Computed values

According to r²SCAN, La3CNF2 in P21/m has a calculated least direct gap of 0.50 eV.
In experiments on ZnAl2Se4 (I-4), the band gap is 3.52 eV (13 K, optical energy gap). According to G0W0@r²SCAN, ZnAl2Se4 (zinc aluminum selenide) in Fd-3m, No. 227 (atoms: as cut) has a calculated band gap by G0W0 of 3.04 eV.
At the HSE06 level, TlSbTe2 (thallium antimony ditelluride) in R-3m, No. 166 shows a calculated least direct gap of 0.32 eV.
At the r²SCAN level, BaBe3O4 in P6322 shows an energy of formation of -2.94 eV/atom.
According to r²SCAN+rVV10, Ba2InSbTe5 in Cmc21, No. 36 has an energy of formation of -1.13 eV/atom.
At the r²SCAN level, Ca(PF6)F in P-1 shows a net moment of 0.00 μB/atom.
According to r²SCAN+rVV10, Yb2Th3 in P-3m1 has a calculated band gap of 0.00 eV.
According to HSE06, with the vacuum from r²SCAN+rVV10, PbHfSnO6(110) in P42nm, No. 102 has an ionisation energy by HSE06 of 8.84 eV and an electron affinity by HSE06 at the most stable face of 5.70 eV.
According to learned potential, on a structure that it relaxed and DFT didn't, the (111) surface of NiZnSb in F-43m has an adsorption energy of C by a learned potential, which relaxed the structure of 3.96 eV, an adsorption energy of CH3 by a learned potential, which relaxed the structure of 0.49 eV and an adsorption energy of C less that of CH3 by a learned potential, which relaxed the structure of 3.46 eV.
According to r²SCAN+D4, Hf2N2ICl in P-3m1, No. 164 has a net moment of 0.00 μB/atom.
At the r²SCAN level, Sr2PdAg(001) in Amm2, No. 38 shows a surface energy of 0.42 J/m2.
At the PBEsol level, SiO2: α-quartz with 1 N and 3 O added, in charge state −1, structure 5fa70c shows an energy from the start of -7.90 eV.
According to r²SCAN+rVV10, Bi2HgS4 in C2/m, No. 12 has an energy of formation of -0.36 eV/atom.
At the r²SCAN+rVV10 level, HgBeO2 in P42/mmc, No. 131 shows a net moment of 0.00 μB/atom.
At the r²SCAN level, NiCuAl2 in P4/mmm shows a volume of 12.3 Å³/atom.
According to r²SCAN, Ba2PdSb in Fm-3m, No. 225 has a density of 6.17 g/cm³, an energy above competing phases of 251 meV/atom, a cohesive energy of 3.49 eV/atom and a states at Fermi level of 0.28 per eV per atom.
According to the study of a defect (r²SCAN+rVV10, against HSE06's band edges), a hydrogen interstitial defect in Ca2BiBr in R-3m, No. 166 has a defect's formation energy in mid-gap, under the growth that favours it of 0.56 eV and a formation energy of interstitial H⁺ at the valence-band top of 0.93 eV.
According to r²SCAN, NaReN2 in P63/mmc, No. 194 has a net moment of 0.00 μB/atom.
At the PBE level, CsAl7 in R-3m, No. 166 shows an energy of formation of 0.08 eV/atom.
At the r²SCAN level, cubic Laves phase ThOs2 shows an energy of formation of -0.25 eV/atom.
Experimentally, Li2TiO3 (C2/c) has a formation enthalpy of -1670.7 kJ/mol (298.15 K). At the r²SCAN level, beta-Li2TiO3 in C2/c shows an energy of formation of -2.87 eV/atom.
According to r²SCAN+rVV10, SrIr2Ge2 in I4/mmm, No. 139 has a volume of 18.8 Å³/atom.
According to r²SCAN+rVV10, K3Cu3Se2S in Cmcm, No. 63 has an energy above competing phases of 16 meV/atom.
At the PBE level, the (11-20) surface of BaAu in P-6m2 shows a work function of 2.57 eV.